Simulation summary

CrMoO6, 2D sheet, +1% biaxial strain in its plane / hybrid DFT (HSE06) / theoretical min. direct gap 2.822 eV
Ge2MoCrTe6, 2D sheet / DFT (LDA) / valence band maximum below the vacuum level 5.19 eV
KLaSn2O6 in P4/mmm, no. 123 / WC / atomic volume 13.8 Å³/atom
In4SbN3 in P-43m, no. 215 / DFT (LDA) / Poisson's ratio (Hill) 0.382 / empirical-model Hv 3.955 GPa / polycrystalline P-wave velocity 4.458 km s⁻¹ / polycrystalline shear wave velocity 1.952 km s⁻¹ / Debye temperature from elastic constants 246.7 K
CoPtNi2Si4 in P21/m, -0.8% biaxial strain in the (001) plane / SevenNet-0 (machine-learned potential) / strain-induced change in total energy 0.957 meV/atom / direction-averaged in-plane stress σip (positive for tension) -1.500 GPa
AgCu3In2 in Amm2, no. 38, +2.4% biaxial strain in the (001) plane / DFT-PBEsol / atomic volume 15.9 Å³/atom
Sc2InN3 in P-3m1, no. 164, +3% biaxial strain in the (0001) plane / DFT (LDA) / static relative permittivity 56.6
In3Al3N2As4 in P3m1, no. 156 / MACE-MPA-0 (machine-learned potential) (remark: without LO-TO splitting) / maximum zone-center phonon frequency (no LO-TO splitting) 618 cm-1
B3 magnesium monoxide / PET-OMat-S (machine-learned potential) / bulk modulus K 113 GPa; vs observed: MgO (phase not stated): bulk modulus 165.6 GPa (100 K, isothermal)
TiVCu3Cd3 in P4mm, no. 99 / DFT-PBEsol / atomic volume 15.5 Å³/atom
Sr2ZrTiO6 in I4/m, no. 87, -3% biaxial strain in the (110) plane / DFT-PBEsol (remark: doubtful) / hole conductivity effective mass (directional harmonic mean) 2.146 m_0
BaCaSn2O6 in P4/mmm, no. 123 / DFT-PBEsol / formation energy from the elements -2.25 eV atom⁻¹
ordered Sn0.5Ge0.5O2 in P2_1/c, no. 14, -1.5% biaxial strain in the (100) plane / DFT-PBE / theoretical energy band gap 0.86 eV
MoReC2Se2 in P2/m, no. 10 / r2SCAN+rVV10 / near-Fermi-level density of states (DOS, window half-width ≈ 0.2 eV) 0.361 states/eV per atom
Al3In2P3Sb2 in Cm, no. 8 / PET-OMAD-S (machine-learned potential) (remark: without LO-TO splitting) / maximum zone-center phonon frequency (no LO-TO splitting) 410 cm-1
ScGa3Al2N6 in P3m1, no. 156, at 4 GPa / DFT-PBE / unit-cell parameter a 3.206 Å / c-axis lattice parameter 15.61 Å / density 4.686 g cm⁻³ / mean distance to the closest neighbouring atom 1.936 Å / shortest Ga–neighbor distance in the first coordination shell 1.950 Å / largest Ga–ligand distance in the first coordination shell 1.975 Å
Co5Pd3Si2Ge2 in Pmm2, at 4.5 GPa / MACE-MPA-0 (machine-learned potential) / atomic volume 12.4 Å³/atom
Ti2MnOs in Fm-3m, no. 225, at 6 GPa / DFT-PBE / net magnetic moment μ 0.11 μB per atom
Ag3Cu2Cl5 in C2/m, no. 12, -1% biaxial strain in the (010) plane / DFT-PBEsol / atomic volume 20.9 Å³/atom
HgO in P3221, -1.5% biaxial strain in the (0001) plane / MACE-MPA-0+D3(BJ) (machine-learned potential) / strain-induced change in total energy 1.543 meV/atom / direction-averaged in-plane stress σip (positive for tension) -1.004 GPa
Ge2SSe3, sheet / PBE+SOC (remark: doubtful) / work function φ 5.64 eV
Y3GaO6 in Cmc2_1, no. 36, -0.5% uniaxial strain along [001] / PBE0@PBE / theoretical min. direct gap 6.365 eV; vs observed: unstrained Y3GaO6 (Cmc21): band gap 5.49 eV (powder, UV-visible absorption)
WSeTe in P-6m2, +2% biaxial strain in the (0001) plane / PET-OMat-S+D3(BJ) (machine-learned potential) / atomic volume 22.8 Å³/atom
MgBiSbSe4 in C2/m, +2% uniaxial strain along [100] / DFT-PBE (remark: doubtful: the differences between the cells may be largely numerical noise or rounding) / hole conductivity effective mass (directional harmonic mean) 0.963 m_0
Li3Ni3AgO8 in R-3m, no. 166 / DFT-PBEsol / atomic volume 9.3 Å³/atom
TiC (titanium(IV) carbide) in P6_3/mmc, no. 194 / DFT-PBE / density 4.086 g cm⁻³ / mean distance to the closest neighbouring atom 2.089 Å / unit-cell parameter a 3.618 Å / c-axis lattice parameter 4.292 Å / ⟨d⟩ from the Ti site to its 4 NNs 2.103 Å; vs observed: a = 3.06 Å (hexagonal martensite, deformation-induced martensite); TiC (NaCl type, Fm-3m): density 4.939 g/cm³
HfSn2SSe5, 2D sheet, +0.5% uniaxial strain along a shortest lattice vector / HSE06@PBE / theoretical energy band gap 1.04 eV
Cr4C3N in Pm-3m, no. 221 / DFT-PBEsol (remark: not the ground state; without LO-TO splitting) / maximum zone-center phonon frequency (no LO-TO splitting) 612 cm-1
Mn3Se2Te in P3m1, no. 156 / DFT-PBEsol / atomic volume 22.7 Å³/atom
Ga5AlP4As2 in P3m1, no. 156 / PET-OMat-S (machine-learned potential) (remark: without LO-TO splitting) / maximum zone-center phonon frequency (no LO-TO splitting) 430 cm-1
CsYCdSe3 in Cmcm, no. 63 / DFT (r2SCAN) (remark: doubtful) / me* 0.62 m_0
HfTaSi4 in Amm2, on the lattice of TiTaSi4 / DFT-PBEsol / mean distance to the closest neighbouring atom 2.499 Å / ⟨d⟩ from the Hf site to its 10 NNs 2.686 Å